Calculated properties

CuZnW2O8 [P1]; r²SCAN (remark: without LO-TO splitting); highest-frequency Γ mode without LO–TO splitting: 897 1/cm
AgGaTeS [I2$_1$2$_1$2$_1$, No. 24]; r2SCAN+rVV10 (remark: has imaginary modes; without LO-TO splitting); highest-frequency Γ mode without LO–TO splitting: 330 1/cm
Sr2ScRuO6 [#225]; r²SCAN (remark: has imaginary modes; without LO-TO splitting); highest-frequency Γ mode without LO–TO splitting: 830 1/cm
Ba$_2$Ir$_3$O$_9$ [I23, No. 197]; r²SCAN (remark: without LO-TO splitting); highest-frequency Γ mode without LO–TO splitting: 665 1/cm
scheelite-type CaMoO$_4$; r²SCAN (remark: without LO-TO splitting); highest-frequency Γ mode without LO–TO splitting: 895 1/cm [expt.: highest zone-centre phonon = 879 cm⁻¹ (spontaneous Raman)]
NaCl-type SrTe; r2SCAN+rVV10 (remark: without LO-TO splitting); highest-frequency Γ mode without LO–TO splitting: 122 1/cm
SnSb$_4$O$_{12}$ [I4/mmm, No. 139]; r²SCAN (remark: without LO-TO splitting); highest-frequency Γ mode without LO–TO splitting: 838 1/cm
BaY$_2$O$_4$ [Fd-3m, No. 227]; r²SCAN (remark: without LO-TO splitting); highest-frequency Γ mode without LO–TO splitting: 565 1/cm
B$_3$AsO$_6$ [C2, No. 5]; r²SCAN (remark: without LO-TO splitting); highest-frequency Γ mode without LO–TO splitting: 1486 1/cm
LiVSi$_2$O$_6$ [C2/c, No. 15]; r2SCAN+U (remark: without LO-TO splitting); highest-frequency Γ mode without LO–TO splitting: 1092 1/cm
CuBO$_2$ [I-42d, No. 122]; r²SCAN (remark: without LO-TO splitting); highest-frequency Γ mode without LO–TO splitting: 940 1/cm
NaBaBi [P-62m, No. 189]; r2SCAN+rVV10 (remark: without LO-TO splitting); highest-frequency Γ mode without LO–TO splitting: 173 1/cm
CIPS (CuInP$_2$S$_6$); r2SCAN+rVV10 (remark: without LO-TO splitting); highest-frequency Γ mode without LO–TO splitting: 581 1/cm
orthorhombic inverse perovskite Ca$_3$GeO [Pnma, No. 62]; r²SCAN (remark: without LO-TO splitting); highest-frequency Γ mode without LO–TO splitting: 428 1/cm
B2 ScCd; r²SCAN (remark: without LO-TO splitting); highest-frequency Γ mode without LO–TO splitting: 175 1/cm
Cu$_2$NiSiO$_5$ [C2/m, No. 12]; r2SCAN+U (remark: without LO-TO splitting); highest-frequency Γ mode without LO–TO splitting: 971 1/cm
KSmTe$_2$ [R-3m, No. 166]; r2SCAN+rVV10 (remark: without LO-TO splitting); highest-frequency Γ mode without LO–TO splitting: 152 1/cm
tetragonal perovskite TiSnO3 [P4mm]; r²SCAN (remark: without LO-TO splitting); highest-frequency Γ mode without LO–TO splitting: 808 1/cm [expt.: TiSnO3 (R-3): highest zone-centre phonon = 706 cm⁻¹ (powder, 300 K, Raman)]
TlCl [Cmcm, No. 63]; r2SCAN+rVV10 (remark: without LO-TO splitting); highest-frequency Γ mode without LO–TO splitting: 112 1/cm
Rb2NbF6 [P-3m1]; r²SCAN (remark: without LO-TO splitting); highest-frequency Γ mode without LO–TO splitting: 588 1/cm
perovskite YTiO$_3$; PBEsol+U (remark: without LO-TO splitting); highest-frequency Γ mode without LO–TO splitting: 658 1/cm [expt.: highest zone-centre phonon = 650 cm⁻¹ (single crystal, 80 K, polarized Raman scattering)]
MnFeOTe [P2$_1$/m, No. 11]; r²SCAN (remark: without LO-TO splitting); highest-frequency Γ mode without LO–TO splitting: 544 1/cm
Hf3NiPd3As4 [Pm]; r²SCAN (remark: without LO-TO splitting); highest-frequency Γ mode without LO–TO splitting: 265 1/cm
Rb3PS4 [Pnma]; r2SCAN+rVV10 (remark: without LO-TO splitting); highest-frequency Γ mode without LO–TO splitting: 563 1/cm